Calculated properties

We ran PW91+SOC on Al2PAs (P-4m2) and found that its theoretical minimum direct energy gap is 1.400 eV.
When a sheet of BiI3 is calculated with PW91, the theoretical minimum direct energy gap is 2.767 eV.
We ran r2SCAN+rVV10 on RbSbO2 (C2/c) and found that its theoretical minimum direct energy gap is 2.459 eV.
When wurtzite CuCl (P63mc) (-0.5% (0001) biaxial strain) is calculated with PBE, the theoretical minimum direct energy gap is 0.551 eV. Measurements on unstrained CuCl (F-43m) find a band gap of 3.4 eV.
We ran HSE06 on a 2D form of WS2 (in-plane εxx = εyy = +2.4%) and found that its theoretical minimum direct energy gap is 2.103 eV.
When Na2ZnSiO4 (Pc) (+1.2% (001) biaxial strain) is calculated with HSE06@PBE, the theoretical minimum direct energy gap is 5.242 eV.
We ran PBE+D3(BJ) on diamond (C) (applied [110]–[001] shear of +3.6%) and found that its theoretical minimum direct energy gap is 5.071 eV. Experimentally, unstrained C (diamond, Fd-3m) has a smallest direct gap of 7.3 eV (298 K).
When a 2D form of InS (in-plane εxx = εyy = -1%) is calculated with r2SCAN, the theoretical minimum direct energy gap is 2.736 eV.
When TiGeO4 (P21/c) (uniaxially strained by -4.5% along [100]) is calculated with PBEsol, the theoretical minimum direct energy gap is 1.641 eV.
We ran mBJ on TaSbO5 (P2/m) and found that its theoretical minimum direct energy gap is 2.562 eV.
When NaTaN2 (R-3m) (+4.5% (0001) biaxial strain) is calculated with HSE06@PBE, the theoretical minimum direct energy gap is 2.978 eV.
We ran HSE06@PBE on B1 LiH (ε = +2% along [111], all other strain components zero) and found that its theoretical minimum direct energy gap is 3.994 eV.
We ran r2SCAN on a 2D form of GaTe and found that its theoretical minimum direct energy gap is 2.287 eV.
We ran PBEsol on AlB3N2P2 (R3m) and found that its theoretical minimum direct energy gap is 0.927 eV.
We ran PBE0 on K2CuAs (Cmcm) (-1.5% (001) biaxial strain) and found that its theoretical minimum direct energy gap is 2.595 eV.
We ran PBEsol on NaH6TeO6F (R3) (uniaxially strained by -0.8% along [0001]) and found that its theoretical minimum direct energy gap is 3.474 eV.
When La3LuO4Cl4 (I4mm) is calculated with vdW-DF-C09, the theoretical minimum direct energy gap is 4.195 eV.
When KBiS2 (R-3m) is calculated with LDA, the theoretical minimum direct energy gap is 1.626 eV. Experimentally, KBiS2 (alloy, Fm-3m) has a band gap of 1.23 eV (diffuse reflectance).
When LaYO3 (P3m1) (-3.6% biaxial strain in (0001), no Poisson relaxation) is calculated with LDA (VWN), the theoretical minimum direct energy gap is 4.347 eV.
We ran r2SCAN+rVV10 on ordered AlP0.25As0.75 (Amm2) (applied [001]–[010] shear of +3.6%) and found that its theoretical minimum direct energy gap is 1.568 eV.
When KMgSb (P4/nmm) is calculated with HSE06@PBE, the theoretical minimum direct energy gap is 1.863 eV.
We ran HSE06@PBE on ZrSn2S6 (C2/m) (-1.5% (001) biaxial strain) and found that its theoretical minimum direct energy gap is 2.229 eV.
We ran HSE06 on cubic SrTiO3 (uniaxially strained by +1.5% along [111]) and found that its theoretical minimum direct energy gap is 3.699 eV. Experiment gives unstrained SrTiO3 (perovskite, Pm-3m) a smallest direct gap of 3.75 eV (ellipsometry).
When ordered Mg0.5Cd0.25Zn0.25O (P4mm) is calculated with HSE06, the theoretical minimum direct energy gap is 3.775 eV.